{"compound": "ScTi4C4O", "space_group": "I4/m", "method": "DFT-r2SCAN", "modulus of elasticity in shear [GPa]": 188, "Young's modulus [GPa]": 445}
{"compound": "Sc2SiBSe", "space_group": "P-6m2", "method": "DFT-r2SCAN", "modulus of elasticity in shear [GPa]": 89, "Young's modulus [GPa]": 215}
{"compound": "TaWB2", "space_group": "Imma", "method": "DFT-r2SCAN", "modulus of elasticity in shear [GPa]": 217, "Young's modulus [GPa]": 534}
{"compound": "CsRbWO2F4", "space_group": "Ama2", "method": "DFT-r2SCAN", "modulus of elasticity in shear [GPa]": 12, "Young's modulus [GPa]": 32}
{"compound": "CaYB3O7", "space_group": "Cmm2", "method": "DFT-r2SCAN", "modulus of elasticity in shear [GPa]": 122, "Young's modulus [GPa]": 303}
{"compound": "VSi2", "space_group": "F222", "experiment": "VSi2 (P6222): shear modulus = 147.9 GPa (single crystal, Hill average of measured single-crystal elastic constants), Young's modulus = 331 GPa", "method": "DFT-r2SCAN", "modulus of elasticity in shear [GPa]": 156, "Young's modulus [GPa]": 366}
{"compound": "Ca2CdSb2", "space_group": "Cmc2_1", "method": "r2SCAN+rVV10", "modulus of elasticity in shear [GPa]": 24, "Young's modulus [GPa]": 59}
{"compound": "Sr3Ir2O8", "space_group": "P-6", "method": "DFT-r2SCAN", "modulus of elasticity in shear [GPa]": 55, "Young's modulus [GPa]": 141}
{"compound": "NbN", "space_group": "P-62m", "experiment": "NbN (hexagonal epsilon-NbN, P63/mmc): shear modulus = 200.5 GPa (ceramic, 300 K, ultrasonic interferometry); NbN (hexagonal): Young's modulus = 480 GPa", "method": "DFT-r2SCAN", "modulus of elasticity in shear [GPa]": 177, "Young's modulus [GPa]": 444}
{"compound": "Cs3GaO3", "space_group": "P2_1/c", "method": "DFT-r2SCAN", "modulus of elasticity in shear [GPa]": 12, "Young's modulus [GPa]": 31}
{"compound": "Nb2Tc2C3", "space_group": "C2/m", "method": "DFT-PBEsol", "modulus of elasticity in shear [GPa]": 126, "Young's modulus [GPa]": 323}
{"compound": "Ca2Sn2Te3Se", "space_group": "P21/m", "method": "r2SCAN+rVV10", "modulus of elasticity in shear [GPa]": 29, "Young's modulus [GPa]": 72}
{"compound": "Lu3ZrN4", "space_group": "Pm-3m", "method": "DFT-r2SCAN", "modulus of elasticity in shear [GPa]": 165, "Young's modulus [GPa]": 392}
{"compound": "NaY2Mg2AsS4", "space_group": "C2/m", "method": "DFT-r2SCAN", "modulus of elasticity in shear [GPa]": 39, "Young's modulus [GPa]": 98}
{"compound": "ReAl2", "space_group": "I4/mmm", "method": "DFT-r2SCAN", "modulus of elasticity in shear [GPa]": 81, "Young's modulus [GPa]": 212}
{"compound": "ordered In0.2Al0.8As", "space_group": "C222_1", "method": "r2SCAN+rVV10", "modulus of elasticity in shear [GPa]": 41, "Young's modulus [GPa]": 103}